Crystal, Symmetry, System, Functional, Remark, Volume [Å³ per atom], measured
PbAu2SiS4, "I222, #23", -, DFT-PBEsol, doubtful: it relaxed to a cell whose proportions differ from the given one's by over 8%, 22.8, -
CaB2F8, "P-3m1, #164", -, r2SCAN+rVV10, -, 11.6, CaB2F8 (Pbca): volume 12.56 Å³/atom (diffraction)
UNi2Ge2, I4/mmm, +3% biaxial strain in the (100) plane, PET-OMat-S (machine-learned potential), -, 16.4, unstrained UNi2Ge2 (I4/mmm): volume 15.96 Å³/atom (diffraction)
MgHg3SSe3, P3m1, -, DFT (r2SCAN), -, 28.1, -
C4H6I2N2Zn, "Cmcm, #63", pressure: 2 GPa, DFT (LDA), -, 13.8, "C4H6I2N2Zn (Cmcm) at ambient pressure: volume 17.37 Å³/atom (220 K, diffraction)"
TiWAl6, C2/m, -, DFT-PBEsol, -, 15.1, -
MgSn, Pm-3m, -, MACE-MPA-0 (machine-learned potential), -, 24.4, -
silicon diselenide (SiSe2), "P2_1/c, #14", -2% axial strain in the [010] direction, MACE-MPA-0 (machine-learned potential), -, 28.7, unstrained SiSe2 (Ibam): volume 28.25 Å³/atom (diffraction)